Computed values

crystal; symmetry; system; method; remark; result; expt.
YAg₂GaAl (100) surface; P4/nmm, no. 129; 6.2 Å film; PBEsol; -; average DOS within approximately ±0.2 eV of the Fermi level 0.563 states/eV per atom; -
Pb₂SnSe₃ (010) surface; Cmmm, no. 65; 9.1 Å film; HISS; -; theoretical minimum direct band gap 0.844 eV; Pb2SnSe3 (alloy, Fm-3m): band gap = 0.1 eV (film, doped, 2 K, infrared Landau-level magneto-spectroscopy)
PtCu₂Al; C2/m, no. 12; -; PBEsol; without LO-TO splitting; highest Γ-point phonon frequency 328 cm^-1; -
CrRu₅; Cm, no. 8; -; r2SCAN; -; "a 9.639 Å; cell parameter along the b axis 2.689 Å; length of lattice vector c 6.282 Å"; -
francium astatide; Pm3̄m, no. 221; neutral vacancy on the Fr sublattice, 32-atom cell; r2SCAN; -; "average outward displacement of the defect's nearest neighbors 0.102 Å; maximum host-atom displacement Δr_max 0.187 Å"; -
K₂NaScF₆; -; (100) surface slab, about 12 Å thick, with H for the outermost F; LDA; -; E_vac − E_CBM 2.2 eV; -
MnNi5; Cmmm; (100) surface, 3.5 Å film; vdW-DF2; doubtful: it includes the strain energy of another functional's geometry; surface formation energy 1.7 J/m²; -
CaPdSeO₆ (112̄0) surface; P312, no. 149; 10.0 Å film; HSE06; -; "nearest-neighbor distance averaged over all atoms 1.833 Å; distance between the top and bottom atomic planes of the slab 9.366 Å; shortest interatomic contact 1.635 Å"; -